First-principles data

At the DFT-r2SCAN level, BaMg₂Ga₂N₄ [P4/m] shows a calculated electronic band gap of 2.16 eV.
According to OFR2, ErPtGa₅ [P4/mmm] has a mass per unit volume of 9.46 g/cm³ and a DOS at E_F of 0.35 per eV per atom.
According to DFT-r2SCAN, Nb₂Si₃As [P4mm] (spin-orbit: if heavy) has a phonon-limited resistivity along the most conductive direction at room temperature of 15.44 μΩ cm, a maximum-to-minimum directional resistivity ratio of 5.59, a ρ_ph(77 K) from Ziman's formula (r2SCAN, with any SOC correction) of 1.80 μΩ cm, a temperature coefficient of the phonon-limited resistivity at room temperature (r2SCAN, with any spin-orbit correction) of 0.408 % per K, a Drude momentum relaxation time of electrons at room temperature in r2SCAN, with any spin-orbit coupling correction included of 21.5 fs and an ω_p (r2SCAN + SOC correction, if any) of 3.27 eV.
At the DFT-r2SCAN level, the (101̄4) surface of calcite-type indium(III) borate [R3̄c] shows an IP of 7.12 eV.
At the r²SCAN+rVV10 level, As2O2S [P21/c] shows a mean atomic volume of 18.4 Å3/atom.
According to DFT-r2SCAN, Na₇YSeS [P3m1] has a shear modulus of 7 GPa and a Young's modulus of 18 GPa.
According to DFT-PBEsol, the (1 0 2) surface of Ta₃Os [P4/mmm] has an electron work function of 4.72 eV.
According to DFT-r2SCAN, BeB₂O₄ [P2₁/m] has a mean atomic volume of 7.1 Å3/atom.
According to r²SCAN+rVV10, IrTe₃ [P2₁/c] has a bulk modulus of 74 GPa.
At the r²SCAN+rVV10 level, Be3Al2GeSe4 [C2] shows a calculated E_g^dir of 2.03 eV.
According to DFT-r2SCAN, MnBe₄ [R3̄m] has a net spin moment of 0.00 μB per atom.
At the DFT-HSE06 level, HfWRe₂N₆ [Cmcm] shows a calculated E_g^dir of 0.47 eV.
At the DFT-r2SCAN level, Zn2SnSiN4 [Pc] shows a mass per unit volume of 5.88 g/cm³, an energy relative to competing phases of 12 meV/atom and an E_coh per atom of 4.27 eV per atom.
According to Boltzmann transport with scattering in proportion to the density of states (r²SCAN's bands fitted to HSE06's, with spin-orbit coupling), ZnInAlGeN4 [I-4] (temperature: 600, bands: hse06, doping: 21) has a p-type Seebeck coefficient S (p = 10²¹ cm⁻³, T = 600 K, τ⁻¹ ∝ DOS) of 71 uV/K.
According to r²SCAN's bands fitted to HSE06's (with spin-orbit coupling), pyrite-type platinum diphosphide [Pa3̄] has an E_g used (HSE06+SOC, < 0 for band overlap) of 1.69 eV.
According to DFT-HSE06, InSb₂S₄I [C2/m] has a calculated E_g^dir of 1.54 eV and a calculated E_g (with SOC) of 1.29 eV.
At the G0W0 from r²SCAN, with spin-orbit coupling where it matters, averaged at 300 K, over all directions level, alpha-strontium metatantalate shows a ⟨m_e*⟩ (G₀W₀) of 1.10 m_0.
At the DFT-r2SCAN level, BeTiGeO₅ [Pnma] shows an E_f of -2.50 eV per atom.
At the an NMR calculation (GIPAW in r²SCAN-L, calibrated on measured shifts) level, Be₂PH [P2₁/m] (element: P) shows a ³¹P NMR shift of -491 ppm.
According to r²SCAN+rVV10, BaCdGeS₄ [Fdd2] has a net spin moment of 0.00 μB per atom.
According to DFT-r2SCAN, HfZrB₄ [P6/mmm] has a shear modulus of 247 GPa and a Young's modulus of 557 GPa. When HfZrB4 (alloy, P6/mmm) is measured, the Young's modulus is 528.2 GPa (98% dense, micro-indentation).
According to r²SCAN+rVV10, MgGaSiAs₃ [Cc] has a mean atomic volume of 23.1 Å3/atom.
At the DFT-r2SCAN level, orthorhombic inverse perovskite Ca₃GeO [Pnma] shows an E_f of -1.74 eV per atom.
According to r²SCAN+U, SnV3O8 [P1] has an E_f of -2.31 eV per atom.